Computed values

formula & space group & case & theory & result & expt. \\
\hline
Rb3ReO5 & P-1 & (010) surface & r2SCAN & surface energy σ 0.2 J/m2 & - \\
Ba4SrO5 & Cmcm, orthorhombic & wavelength: 248, thickness: 2000, diameter: 80, bias: 5, gap: HSE06, bands: semilocal & a photodiode's simulation (drift-diffusion, with HSE06's gap and AMSET on r2SCAN's bands) & photodiode 3 dB bandwidth 1.18 GHz; QE at 248 nm 100 %; bandwidth × quantum efficiency 1.18 GHz; photocurrent density at saturation 527.1 A/cm² & - \\
(NH4)2SiF6 & I4/m, tetragonal & - & HSE06 & calculated electronic band gap 9.2 eV & - \\
BaMgMn2O6 & P-31m & - & r2SCAN & shear modulus μ 47 GPa; E-modulus 124 GPa & - \\
CsIO3 & R3m & - & r2SCAN+rVV10 & mean atomic volume 20 A^3/atom & volume = 20.37 Å³/atom (296 K, diffraction) \\
ErPdHg & P-62m & (30-32) surface & r2SCAN & surface energy σ 1.1 J/m2 & - \\
Ba2BiCdO6 & R-3 & - & r2SCAN+rVV10 & current spin polarization (I_maj − I_min)/(I_maj + I_min) 0.00 %; rms Fermi velocity 3.45 10⁵ m/s; smallest unscreened plasma frequency for any polarisation direction 2.54 eV; resistivity × mean free path (ρλ) 25.6 10⁻¹⁶ Ω m²; product of bulk resistivity and mean free path along the most favourable axis 23.8 10⁻¹⁶ Ω m²; worst-axis ρλ product 26.7 10⁻¹⁶ Ω m² & - \\
Zr4O5F & P-42m & - & r2SCAN & mass density 6.72 g cm⁻³; E_compound − E_competing phases 147 meV per atom; cohesive energy per atom 7.00 eV/atom; D(EF) 0.08 per eV per atom & - \\
InGa2P3 & Cmc21, orthorhombic & - & r2SCAN+rVV10 & formation energy -0.4 eV/atom & - \\
Cs4TlPb2BiO6 & R3m, rhombohedral & - & Boltzmann equation in r2SCAN & mean relative phonon linewidth at 300 K (BTE, r2SCAN) 51.96 % & - \\
BC2N & R3m, rhombohedral & - & r2SCAN & formation energy -0.4 eV/atom & - \\
HfTi2Nb4Mo & C2/m & - & r2SCAN & formation energy 0.0 eV/atom & - \\